InIrO4 (P2_1/c) was studied in r²SCAN+rVV10, where its largest local moment equals 0.57 μ_B, its saturation magnetisation μ_0M_s equals 0.00 T, its magnitude of the spin polarization at the Fermi level equals 0.00 % and its energetic preference for ferromagnetism over the lowest-lying alternative ordering equals -65 meV per magnetic atom.
Within DFT-r2SCAN, TiMnBe4 (F-43m) is found to have a largest local moment of 2.42 μ_B, a saturation magnetisation μ_0M_s of 0.20 T, a magnitude of the spin polarization at the Fermi level of 100 % and an energetic preference for ferromagnetism over the lowest-lying alternative ordering of 257 meV per magnetic atom.
MgCoNi (Imma) was studied in DFT-r2SCAN, where its largest local moment equals 1.86 μ_B, its saturation magnetisation μ_0M_s equals 0.61 T, its magnitude of the spin polarization at the Fermi level equals 39 % and its energetic preference for ferromagnetism over the lowest-lying alternative ordering equals 25 meV per magnetic atom.
FeTaTe3 (P2_1/m) was studied in r²SCAN+rVV10, where its largest local moment equals 2.78 μ_B, its saturation magnetisation μ_0M_s equals 0.00 T and its energetic preference for ferromagnetism over the lowest-lying alternative ordering equals -91 meV per magnetic atom.
Mn3Al2Ge (P4/mmm) was studied in DFT-r2SCAN, where its largest local moment equals 3.36 μ_B, its saturation magnetisation μ_0M_s equals 0.00 T, its magnitude of the spin polarization at the Fermi level equals 0.00 % and its energetic preference for ferromagnetism over the lowest-lying alternative ordering equals -75 meV per magnetic atom.
Ti4CoBi2 (I4/mcm) was studied in r²SCAN+rVV10 (remark: the magnetic order is undecided), where its largest local moment equals 0.36 μ_B, its saturation magnetisation μ_0M_s equals 0.00 T, its magnitude of the spin polarization at the Fermi level equals 0.00 % and its energetic preference for ferromagnetism over the lowest-lying alternative ordering equals -2 meV per magnetic atom.
CrNi6Zn (P4/mmm) was studied in DFT-r2SCAN, where its largest local moment equals 2.33 μ_B, its saturation magnetisation μ_0M_s equals 0.08 T, its magnitude of the spin polarization at the Fermi level equals 87 % and its energetic preference for ferromagnetism over the lowest-lying alternative ordering equals 12 meV per magnetic atom.
Mg7MnTa16O48 (Fmmm) was studied in DFT-HSE06 (remark: the magnetic order is undecided), where its largest local moment equals 4.19 μ_B and its saturation magnetisation μ_0M_s equals 0.07 T.
CrSi17N24 (Pm) was studied in DFT-r2SCAN (remark: the magnetic order is undecided), where its largest local moment equals 1.53 μ_B, its saturation magnetisation μ_0M_s equals 0.05 T and its energetic preference for ferromagnetism over the lowest-lying alternative ordering equals 0.0 meV per magnetic atom.
Be15CrO16 (Cm) was studied in DFT-r2SCAN (remark: the magnetic order is undecided), where its largest local moment equals 2.93 μ_B, its saturation magnetisation μ_0M_s equals 0.20 T and its energetic preference for ferromagnetism over the lowest-lying alternative ordering equals -1 meV per magnetic atom.
Tb3OsSi3 (C2/m) was studied in DFT-r2SCAN (remark: 4f moments left out; the magnetic order is undecided), where its largest local moment equals 0.10 μ_B, its saturation magnetisation μ_0M_s equals 0.04 T and its magnitude of the spin polarization at the Fermi level equals 39 %.
Co2B (I4/mcm) was studied in DFT-r2SCAN, where its largest local moment equals 1.43 μ_B, its magnitude of the spin polarization at the Fermi level equals 46 % and its energetic preference for ferromagnetism over the lowest-lying alternative ordering equals 46 meV per magnetic atom. Experimentally, it has an ordered moment of 0.764 μB (for Co, saturation magnetization).